nickelaustinite (CaNi(AsO4)(OH)): calculated and measured properties

Density: calculated: r²SCAN+U 4.32 g/cm³ | experiment: 4.27 g/cm³ (nickelaustinite, calculated from X-ray cell; natural, contains some Cu, Zn, Fe, Mg, Co)
Volume: calculated: r²SCAN+U 10.89 Å³/atom | experiment: 10.97 Å³/atom (diffraction)